Calculated properties

| Formula | Space group | Case | Functional | Remark | Calculated smallest direct gap [eV] | experiment |
|---|---|---|---|---|---|---|
| GaAlBP₃ | No. 20 | - | DD-RSH-CAM | - | 2.150 | - |
| rock-salt MgSe | - | -1.5% uniaxial strain along [111] | GLLB-SC | - | 4.489 | unstrained MgSe (zinc blende, F-43m): band gap = 4.05 eV (300 K) |
| MgZnIn₄O₈ | No. 216 | - | r2SCANh+SOC | - | 3.070 | - |
| alpha-SnO | No. 129 | - | rVV10 | - | 2.023 | smallest direct gap = 2.27 eV |
| rock-salt BN | - | - | evGW0@r2SCAN | - | 7.184 | BN (hexagonal (layered), P63/mmc): smallest direct gap = 6.42 eV (film, 300 K, photocurrent excitation spectroscopy) |
| ZnPSeS₂ | No. 12 | - | HSE06+D3 | - | 3.197 | - |
| Al₃B₂As₅ | No. 44 | - | DFT-r2SCAN | - | 1.132 | - |
| GaAl₂N₃ | No. 156 | at 4.5 GPa | GLLB-SC | - | 5.021 | GaAl2N3 (alloy, P63mc): band gap = 4.87 eV (film, optical transmittance and reflectance) |
| BS | P-3m1 | - | HSE06+D3(BJ) | - | 4.335 | - |
| SrGeO2 | Pmmn | - | PBEsol+D3 | - | 1.932 | - |
| Ca2Al2S2Se3 | P-3m1 | - | DFT (LDA) | - | 1.101 | - |
| HfFeIrTl | No. 216 | - | DFT-HSE06 | doubtful | 0.420 | - |
| InAlP₂ | No. 115 | +0.5% biaxial strain in the (110) plane | BEEF-vdW | - | 1.583 | In0.5Al0.5P (zincblende random alloy, F-43m): smallest direct gap = 2.6 eV (film, low-temperature optical absorption) |
| CsIrSe2 | R-3m | - | DD-RSH-CAM | - | 2.260 | - |
| Zn₂PBr | No. 122 | -1.5% uniaxial strain along [001] | RS-DDH | - | 3.046 | - |
| RbCsI₂O₆ | No. 6 | - | DFT-r2SCAN | - | 3.294 | - |